Within OFR2, Nb2CSb (P6_3/mmc, No. 194) (on the lattice of Hf2CSb) is found to have a density of states within about 0.2 eV of the Fermi level of 0.714 states/eV per atom. Within MACE-MPA-0+D3(BJ) (machine-learned potential), 27R-SiC (R3m) (+1.6% biaxial strain in the (0001) plane, other dimensions held) is found to have an energy relative to the unstrained cell of 9.651 meV/atom and a mean in-plane stress, positive in tension of 9.093 GPa. CsSbCl6 (R-3) was studied in PBEsol (remark: without LO-TO splitting), where its highest zone-center phonon frequency equals 319 cm⁻¹. PbSnSSe (R3m) (at 1.5 GPa) was studied in PBEsol, where its lowest optical phonon at the zone centre (negative if imaginary) equals 45.15 cm⁻¹. TiAs2O6ClF (P3) was studied in r2SCAN+D3(BJ), where its formation energy equals -1.9 eV per atom. Within mBJ, AgLiCdSiS4 (I-4, No. 82) is found to have a hole mass (harmonic mean over directions) of 1.447 m_e. Sr2BeP2 (Cmc2_1, No. 36) was studied in rMS-RPBEl, where its density of states within about 0.2 eV of the Fermi level equals 0.047 states/eV per atom. Within HISS, CsBa2O6I (R3) is found to have a calculated band gap of 5.0 eV. Within rVV10, molybdenum diselenide (MoSe2) (R-3m, No. 166) is found to have a density of states within about 0.2 eV of the Fermi level of 0.358 states/eV per atom and a mean Fermi velocity of 3.489 10⁵ m/s. YSc2InN (P4/mmm, No. 123) was studied in MS-B86bl, where its formation energy equals -1.1 eV per atom. Within EV93, Hf2TaC2N (I4mm) is found to have a resistivity times mean free path, ρλ (along c) of 17.90 10⁻¹⁶ Ω m². Within PBEsol, ZrGe2CuN (P4/mmm, No. 123) is found to have a formation energy of 0.0 eV per atom. LuVN2 (P6_3/mmc, No. 194) (on the lattice of LuNbN2) was studied in HSE06 (remark: without LO-TO splitting), where its highest zone-center phonon frequency equals 649 cm⁻¹. Within PET-MAD-S 1.6 (machine-learned potential), HfGe2 (Cmcm) (+0.75% biaxial strain in the (001) plane) (remark: without LO-TO splitting) is found to have a highest zone-center phonon frequency of 240 cm⁻¹. Within HSE06, RbLiCl2 (P4/nmm, No. 129) (+0.8% uniaxial strain along [001]) is found to have a calculated smallest direct gap of 6.436 eV. Within PET-OMAD-S (machine-learned potential), Y2C (Cmcm) is found to have a volume of 23 Å³ per atom. In experiments on Y2C (R-3m), the volume is 22.71 Å³/atom (diffraction). Within LDA, AlIn3S2Se4 (P1, No. 1) is found to have a hole mass (harmonic mean over directions) of 0.397 m_e and an energy of mixing from Al2SSe2 and In2SSe2 in the Cc structure of 3.126 meV/atom. Within LDA, FeMn4 (I4/m, No. 87) (remark: not the ground state; doubtful) is found to have a calculated band gap of 0.0 eV. Within BEEF-vdW, KFeO3 (R3, No. 146) is found to have a net magnetic moment of 0.0 μB per atom. Ga2SSe2 (Imm2, No. 44) was studied in r2SCAN, where its mean electron effective mass equals 0.20 electron masses. Within GLLB-SC, ScYSe3 (P21/m) is found to have a hole mass (harmonic mean over directions) of 0.626 m_e. Within PET-OMAD-S (machine-learned potential), VWGe2Si2 (P4mm, No. 99) is found to have a formation energy of -0.3 eV per atom. Within r2SCAN, PdCu2Ga (P4/mmm) is found to have a density of 9.678 g/cm³, a mean distance to the nearest neighbour of 2.608 Å, a lattice constant a of 3.688 Å and a mean distance from the Pd site to its 12 nearest neighbours of 2.640 Å. Within PBEsol, PbGe4C (I-4m2) (at 3 GPa) is found to have a calculated band gap of 0.0 eV.